First-principles data

* YZr$_5$N$_4$ (C2/m): the RPA on formation and cohesion (on r²SCAN's orbitals) (remark: from hcp Zr) E$_f$ (RPA) -1.47 eV/atom
* YNiSi3 (Cmmm): the RPA on formation and cohesion (on r²SCAN's orbitals) E$_f$ (RPA) -0.71 eV/atom, atomisation energy per atom within the random phase approximation (RPA) 5.10 eV/atom
* Ta$_2$Co$_3$Si (P6$_3$/mmc): the RPA on formation and cohesion (on r²SCAN's orbitals) (remark: from ferromagnetic hcp Co) E$_f$ (RPA) -0.44 eV/atom
* Mg2NbN3 (C2/c): the RPA on formation and cohesion (on r²SCAN's orbitals) E$_f$ (RPA) -1.12 eV/atom, atomisation energy per atom within the random phase approximation (RPA) 5.12 eV/atom
* BiCo$_2$O$_6$ (P$\bar{3}$1m): the RPA on formation and cohesion (on r²SCAN's orbitals) (remark: from ferromagnetic hcp Co) E$_f$ (RPA) -0.99 eV/atom
* cubic spinel zinc gallate: the RPA on formation and cohesion (on r²SCAN's orbitals) E$_f$ (RPA) -2.08 eV/atom, atomisation energy per atom within the random phase approximation (RPA) 4.42 eV/atom
* Y$_5$ZrN$_6$ (C2/m): the RPA on formation and cohesion (on r²SCAN's orbitals) (remark: from hcp Zr) E$_f$ (RPA) -1.92 eV/atom
* Fe$_3$Co$_5$ (Cmmm): the RPA on formation and cohesion (on r²SCAN's orbitals) (remark: from ferromagnetic hcp Co) E$_f$ (RPA) -0.06 eV/atom
* Hf$_8$C$_2$O (C2/m): the RPA on formation and cohesion (on r²SCAN's orbitals) E$_f$ (RPA) -0.83 eV/atom, atomisation energy per atom within the random phase approximation (RPA) 6.96 eV/atom
* FeGa$_4$ (Im$\bar{3}$m): the RPA on formation and cohesion (on r²SCAN's orbitals) E$_f$ (RPA) -0.14 eV/atom, atomisation energy per atom within the random phase approximation (RPA) 3.16 eV/atom
* Mo$_4$N$_3$ (Imm2): the RPA on formation and cohesion (on r²SCAN's orbitals) E$_f$ (RPA) -0.38 eV/atom, atomisation energy per atom within the random phase approximation (RPA) 6.05 eV/atom
* Ni$_6$InTe$_2$ (I4mm): the RPA on formation and cohesion (on r²SCAN's orbitals) (remark: from fcc In) E$_f$ (RPA) -0.13 eV/atom
* molybdenum borocarbide (Mo$_2$BC) (Cmcm): the RPA on formation and cohesion (on r²SCAN's orbitals) E$_f$ (RPA) -0.29 eV/atom, atomisation energy per atom within the random phase approximation (RPA) 6.63 eV/atom
* Pt$_2$Te (P6$_3$/mmc): the RPA on formation and cohesion (on r²SCAN's orbitals) E$_f$ (RPA) -0.15 eV/atom, atomisation energy per atom within the random phase approximation (RPA) 4.61 eV/atom
* TaCo2Al5 (I4/mmm): the RPA on formation and cohesion (on r²SCAN's orbitals) (remark: from ferromagnetic hcp Co) E$_f$ (RPA) -0.42 eV/atom
* Zr$_3$NbC$_4$ (R$\bar{3}$m): the RPA on formation and cohesion (on r²SCAN's orbitals) (remark: from hcp Zr) E$_f$ (RPA) -0.94 eV/atom
* ε-dititanium nitride: the RPA on formation and cohesion (on r²SCAN's orbitals) (remark: from hcp Ti) E$_f$ (RPA) -1.31 eV/atom [experiment: formation enthalpy = -397.4 kJ/mol (handbook value quoted as experimental)]